First-principles data

Li2CaI4 (Cmmm, orthorhombic) by r²SCAN+rVV10 -> theoretical band gap 4.18 eV
ThTe2Br2 (C2/m, monoclinic) by G0W0 with spin-orbit coupling -> theoretical band gap 1.02 eV
ordered Mg0.25Zn0.75Te (I-42m, tetragonal) by DFT-HSE06 -> theoretical band gap 2.45 eV [measured: Mg0.25Zn0.75Te (alloy, F-43m): band gap 2.4 eV (UV-vis-NIR transmittance)]
ZrRhSb (F-43m, cubic) by DFT-HSE06 -> theoretical band gap 1.55 eV
TaFeB (P-62m, hexagonal) by DFT-r2SCAN -> theoretical band gap 0.00 eV
calcium silicon nitride (Cmce, orthorhombic) by r²SCANh -> theoretical band gap 3.31 eV [measured: CaSiN2 (orthorhombic, Pbca): optical gap 4.16 eV (powder, diffuse reflection spectrum)]
ilmenite cadmium metatitanate by DFT-HSE06 -> theoretical band gap 4.66 eV [measured: CdTiO3 (R-3): band gap 3.98 eV (film, 125.07 nm, UV-Vis transmission)]
zircon-type lutetium vanadate (I4_1/amd, tetragonal) by TASK -> theoretical band gap 3.80 eV [measured: band gap 3.8 eV (single crystal)]
Hg2Mo2O7 (P-1, triclinic) by DFT-HSE06 -> theoretical band gap 3.03 eV
sodium aluminum molybdate (C2/c, monoclinic) by DFT-r2SCAN -> theoretical band gap 4.24 eV [measured: optical gap 4.5 eV (monoclinic, ceramic, diffuse reflectance)]
anti-bixbyite triberyllium dinitride by GW (G0W0@r²SCAN) -> theoretical band gap 5.41 eV [measured: Be3N2 (Ia-3): band gap 3.8 eV (film, ellipsometry)]
AlO(OH) (Cmc21) by DFT-HSE06 -> theoretical band gap 7.34 eV
AlTi4Se4S4 (F-43m, cubic) by DFT-HSE06 -> theoretical band gap 1.09 eV
cubic perovskite rubidium lead trichloride by DFT-HSE06 -> theoretical band gap 2.76 eV
Lu2Co3Al (R-3m, rhombohedral) by DFT-r2SCAN -> theoretical band gap 0.00 eV
Tb2NiB10 (Pbam, orthorhombic) by DFT-HSE06 (remark: 4f levels left out) -> theoretical band gap 0.00 eV
BaSF (C2/m) by DFT-HSE06 -> theoretical band gap 3.65 eV [measured: band gap 2.7 eV (optical reflectance)]